Simulation summary

formula & symmetry & case & method & remark & calculated VBM–CBM gap [eV] & measured \\
\hline
InSbS & Pm & - & HSE06+D3 & - & 1.48 & - \\
Sr$_{4}$Mg$_{3}$ & - & thin (110)-oriented layer, ≈9 Å thick, Mg → Zn substitution at the outermost Mg sites & SG4 & - & 0.00 & - \\
RbAmO$_{2}$F$_{2}$ & R-3m, rhombohedral & - & r²SCAN & - & 0.32 & - \\
In$_{3}$Ga$_{2}$As$_{3}$Sb$_{2}$ & Imm2, orthorhombic & - & HSE06 & - & 0.20 & - \\
IrAlO4 & Cmmm & (100) surface, 6.2 Å film & HSE06 & - & 0.00 & - \\
Pt3B2 & R-3c & (10-10) surface, 5.1 Å film & HSE06 & - & 0.00 & - \\
Ba2N & R-3m & - & HSE06 & - & 0.00 & band gap = 0 eV (metallic, no gap) \\
AuSn (100) & Pnma, orthorhombic & d$_{slab}$ = 13.0 Å & HISS & - & 0.00 & bulk AuSn (B8_1, P63/mmc): band gap = 0 eV (a metal, no gap) \\
Rb$_{3}$TlTa$_{2}$S$_{2}$Br$_{10}$ & Pmm2, orthorhombic & - & TPSS & - & 1.73 & - \\
xenotime-type dysprosium arsenate (110) & - & d$_{slab}$ = 5.0 Å & HSE06 & doubtful & 5.28 & - \\
scandium(III) sulfide (001) & Fddd, orthorhombic & d$_{slab}$ = 16.4 Å & PBEsol & - & 1.04 & bulk Sc2S3 (Fddd): band gap = 2.53 eV (powder, diffuse reflection spectroscopy) \\
K$_{2}$Sr$_{2}$STe$_{2}$ & Immm, orthorhombic & - & PBEsol & - & 1.83 & - \\
ScHfGe$_{4}$ (010) & Amm2, orthorhombic & d$_{slab}$ = 11.4 Å & HSE06 & - & 0.00 & - \\
CaNi$_{2}$Ga$_{2}$ & - & thin (100)-oriented layer, ≈8 Å thick, Ca → Li substitution at the outermost Ca sites & HISS & - & 0.00 & - \\
GaAl$_{3}$P$_{2}$As$_{2}$ (11-20) & P3m1, trigonal & d$_{slab}$ = 3.9 Å & HISS & - & 3.04 & - \\
SrCaMgAsSb (100) & Cmc2$_{1}$, orthorhombic & d$_{slab}$ = 4.5 Å & HSE06 & - & 0.95 & - \\
Mg$_{3}$Au$_{2}$Zn & P4/mmm, tetragonal & - & HSE06 & - & 0.00 & - \\
MnFe2Ni3 & C2/m & (110) surface, 9.3 Å film & r²SCAN & - & 0.00 & - \\
LaSn & - & thin (001)-oriented layer, ~13 Å thick & HSE06 & - & 0.00 & - \\
ScHf$_{4}$Zn$_{5}$ & P4/mmm, tetragonal & - & HSE06 & - & 0.00 & - \\
Mg$_{4}$In$_{3}$ (0001) & P6$_{3}$/m, hexagonal & d$_{slab}$ = 5.3 Å & HSE06 & - & 0.00 & - \\
Ca$_{4}$Mg$_{5}$Sc & P4/mmm, tetragonal & - & mBEEF & - & 0.00 & - \\
NaAcPb2S4 & I-4m2 & - & LDA & - & 1.09 & - \\
Pt$_{3}$NiO$_{8}$ & R-3m, rhombohedral & two-dimensional crystal, layer number N = 1 & HSE06 & - & 2.30 & - \\